DFT results

AlB5P6 [Amm2]
functional: GFN1-xTB (tight binding)
remark: without LO-TO splitting
highest optical phonon frequency at Γ: 995 cm^-1

TaTe4 [P4/mcc], (001)-plane biaxial strain: -1.2%
functional: GGA-PBE
remark: without LO-TO splitting
highest optical phonon frequency at Γ: 176 cm^-1

wurtzite SiGe [P63mc], -4.5% uniaxial strain along [11-20]
functional: GFN1-xTB (tight binding)
remark: without LO-TO splitting
highest optical phonon frequency at Γ: 353 cm^-1
lab value: Si0.5Ge0.5 (diamond-type random alloy, Fd-3m): highest zone-centre phonon = 490 cm⁻¹ (film, 300 K, Raman scattering)

hexagonal diamond Si [P63/mmc], ε_[1-100] = +2.4%, uniaxial
functional: GGA-PBE
remark: without LO-TO splitting
highest optical phonon frequency at Γ: 494 cm^-1
lab value: unstrained Si (4-layer polytype, P63/mmc): highest zone-centre phonon = 516 cm⁻¹ (powder, Raman at room temperature)

cubic perovskite PbSnO3 [Pm-3m]
functional: GGA-PBE
remark: without LO-TO splitting
highest optical phonon frequency at Γ: 638 cm^-1

NiPdCoFe [Pmmm]
functional: GGA-PBEsol
remark: without LO-TO splitting
highest optical phonon frequency at Γ: 265 cm^-1

ordered W0.5Mo0.5 [Cmmm], (010)-plane biaxial strain: +2%
functional: EAM (force field)
remark: without LO-TO splitting
highest optical phonon frequency at Γ: 250 cm^-1

Pb2Mo [P6222]
functional: GGA-PBE
remark: without LO-TO splitting
highest optical phonon frequency at Γ: 150 cm^-1

CoPt2Ni9 [P4/mmm]
functional: PET-OMat-S (machine-learned potential)
remark: without LO-TO splitting
highest optical phonon frequency at Γ: 268 cm^-1

CsSe2O6 [Fd-3m]
functional: MACE-MPA-0 (machine-learned potential)
remark: without LO-TO splitting
highest optical phonon frequency at Γ: 481 cm^-1

ordered AlAs0.25Sb0.5P0.25 [Pm]
functional: GGA-PBE
remark: without LO-TO splitting
highest optical phonon frequency at Γ: 387 cm^-1

ZrS2, sheet, on the lattice of ZrSe2
functional: GGA-PBE
remark: without LO-TO splitting
highest optical phonon frequency at Γ: 308 cm^-1

graphite (C) [P63/mmc], +1.12% shear strain between [1-100] and [11-20]
functional: rVV10
remark: without LO-TO splitting
highest optical phonon frequency at Γ: 1560 cm^-1
lab value: unstrained C (hexagonal graphite, P63/mmc): highest zone-centre phonon = 1588 cm⁻¹ (infrared spectroscopy)

wurtzite InAs [P63mc], (0001)-plane biaxial strain: -0.5%
functional: SevenNet-0 (machine-learned potential)
remark: without LO-TO splitting
highest optical phonon frequency at Γ: 191 cm^-1
lab value: InAs (P63mc): highest zone-centre phonon = 217.2 cm⁻¹ (nanostructure, 78 K, Raman scattering)

Cd3PSb [Cmme]
functional: PET-OMat-S (machine-learned potential)
remark: without LO-TO splitting
highest optical phonon frequency at Γ: 244 cm^-1

ordered Ti5Ge2.5Si0.5 [Amm2]
functional: PET-OMAD-S (machine-learned potential)
remark: without LO-TO splitting
highest optical phonon frequency at Γ: 399 cm^-1